ordered Hf0.5Ti0.5O2 (I-4m2) was studied in HSE06, where its calculated smallest valence-to-conduction band gap at the same k-point equals 4.074 eV.

MgSe (P63mc) was studied in PBE0@PBE, where its calculated energy gap equals 4.1 eV. In the lab, MgSe (zinc blende, F-43m) shows a band gap of 4.05 eV (300 K).

beta-tin-type InSb (I-4m2) (+1% biaxial strain in the (001) plane) was studied in r2SCAN, where its strain component in the direction normal to (001) equals -0.818 %.

In3P2As (Cm) (-3% equibiaxial strain in (001), other strain components zero) was studied in PBEsol, where its strain-induced change in total energy equals 23.81 meV/atom and its average in-plane normal stress (+ tensile, − compressive) equals -5.116 GPa.

Within PET-MAD-S 1.6+D3(BJ) (machine-learned potential), CuHFCl (R3m) ((0001)-plane biaxial strain: +1%) is found to have a mean atomic volume of 17 Å³ per atom.

Within PBEsol, WSiC2 (R3m) is found to have an electronic density of states near the Fermi level (within about 0.2 eV) of 0.403 states/eV per atom and an average Fermi velocity of 3.383 10⁵ m/s.

Within MEAM (force field), 21R-SiC (R3m) (+1% uniaxial strain along [0001], other dimensions held) is found to have a strain-induced change in total energy of 1.583 meV/atom and a uniaxial stress (tension positive) of 4.863 GPa.

Within PBE, TaVCr2Co2 (Amm2) is found to have a mean atomic volume of 13 Å³ per atom.

PdPtSn8 (C222) (uniaxially strained by +3% along [100], zero transverse strain) was studied in r2SCAN (remark: doubtful), where its electronic density of states near the Fermi level (within about 0.2 eV) equals 0.362 states/eV per atom.

half-Heusler TaFeSb was studied in PET-OMat-S (machine-learned potential), where its mean atomic volume equals 18 Å³ per atom.

Within MACE-MPA-0+D3(BJ) (machine-learned potential), In4AlN5 (C2/m) (-1% biaxial strain in the (001) plane) is found to have a mean atomic volume of 12 Å³ per atom.

Within PBEsol, InScAl4N6 (P3m1) is found to have a CBM effective mass of 0.37 m0.

ordered Hf0.25Zr0.75O2 (P-42m) (+2% equibiaxial strain in (001), other strain components zero) was studied in PBEsol (remark: doubtful: the result may have an error that comes from the set-up or the analysis), where its longest center-to-vertex distance in the Zr coordination polyhedron equals 2.378 Å.

Within PBEsol, tetragonal CaWO4 is found to have a mean atomic volume of 13 Å³ per atom. As measured, it has a volume of 13.03 Å³/atom (diffraction).

Within LDA, Mg6S3SeTe2 (P3m1) is found to have a CBM effective mass of 0.20 m0.

BiAlS3 (R3c) (at 1.5 GPa) was studied in optB88-vdW, where its mean atomic volume equals 22 Å³ per atom.

K2TlIn (F-43m) was studied in AM05, where its mean atomic volume equals 32 Å³ per atom.

Within rigid-ion Morse (force field), GeSi2O6 (C2) (+1.6% equibiaxial strain in (100), other strain components zero) is found to have a strain-induced change in total energy of 1.491 meV/atom and an average in-plane normal stress (+ tensile, − compressive) of 1.040 GPa.

Within PBE, LaYTa2O8 (P2) (+3% shear strain between [010] and [100]) is found to have a CBM effective mass of 1.81 m0.

WS2 (P6_3/mmc) ((0001)-plane biaxial strain: -2%) was studied in LDA, where its lowest zone-centre optic mode frequency (negative when imaginary) equals 39.20 cm-1.

HfSn3O8 (Pmmm) was studied in r2SCAN, where its CBM effective mass equals 0.28 m0.

Within r2SCAN, rock salt YSb (Fm-3m) is found to have a mean atomic volume of 30 Å³ per atom. In the lab, YSb (Fm-3m) shows a volume of 29.28 Å³/atom (diffraction).

Within PBE, YAuO2 (P6_3/mmc) (+3% equibiaxial strain in (0001), other strain components zero) is found to have a lowest zone-centre optic mode frequency (negative when imaginary) of 35.59 cm-1, an average electronic part of the relative permittivity of 5.197 and a mean long-wavelength refractive index of 2.280.

TaNb2VO10 (Pm) (-1.2% strain applied along the [010] axis) was studied in PBE, where its longest center-to-vertex distance in the Ta coordination polyhedron equals 2.256 Å and its average transverse strain equals 0.381 %.